The neutral V_Br defect in ordered KBr0.75Cl0.25 in Im-3m, cubic (pure-element reservoirs, 32-atom supercell) was studied in DFT-PBEsol, where its E_f equals 4.17 eV. A neutral Ti-on-Al antisite in TiRuIrAl in P4mm (32-atom cell) was studied in PW91 (remark: doubtful: the moment doesn't fit the electron count, so bands are partly filled on this k-mesh), where its net spin magnetization integrated over the cell equals 0.646 μ_B and its largest atomic spin magnetic moment equals 0.070 μ_B. Within DFT-PBE, the (10-10) surface of TaNb2N3 in P-62m (8.9 Å film) is found to have a work function φ of 3.98 eV. Within DFT-HSE06, Te substituting for As in K2Be2AsP in P-6m2 (1 in 4) is found to have a theoretical widest gap in the density of states around EF of 1.593 eV and a theoretical energy separation between the highest filled and lowest empty states of 0.000 eV. Nb2OSi in C2, monoclinic was studied in DFT-PBEsol, where its D_calc equals 7.037 g/cm3, its average nearest-neighbor distance equals 2.329 Å and its mean separation ⟨d⟩ between silicon and its 6 closest neighbors equals 2.562 Å. Ag3In in P-3m1, trigonal was studied in DFT-r2SCAN, where its unit-cell parameter a equals 3.027 Å and its lattice parameter c equals 9.513 Å. The (100) surface of ZrGeTe in P4/nmm (15.5 Å film) was studied in LAK, where its theoretical E_gap equals 0.00 eV. In the lab, bulk ZrGeTe (tetragonal ZrSiS-type (PbFCl-type), P4/nmm) shows a band gap of 0 eV (metallic, no gap). Within PBE+D3, an atomically thin sheet of ordered In0.5Ga0.5Se (in-plane strain εxx = εyy = +2%) (remark: doubtful) is found to have an ionization potential (IP) of 5.86 eV. The neutral V_Al defect in AlTaN2O in Cc, monoclinic (pure-element reservoirs, 40-atom supercell) was studied in DFT-r2SCAN (remark: doubtful: it includes the strain energy of another functional's geometry), where its E_f equals 11.15 eV. ordered PdGe0.5Si0.5 in Pmn21, orthorhombic was studied in PET-OMat-S (machine-learned potential), where its volume equals 15.8 A^3/atom. Within PBE+D3, the (11-20) CuPt-ordered InP0.5As0.5 surface (slab thickness = 8.5 Å) (remark: doubtful: it includes the strain energy of another functional's geometry) is found to have a surface formation energy of 0.66 J/m^2. ordered CoSi0.25Ge0.75 in R3, rhombohedral (+1% biaxial strain in the (0001) plane ({111} of the parent cubic lattice)) was studied in DFT-PBE, where its theoretical energy separation between the highest filled and lowest empty states equals 0.000 eV.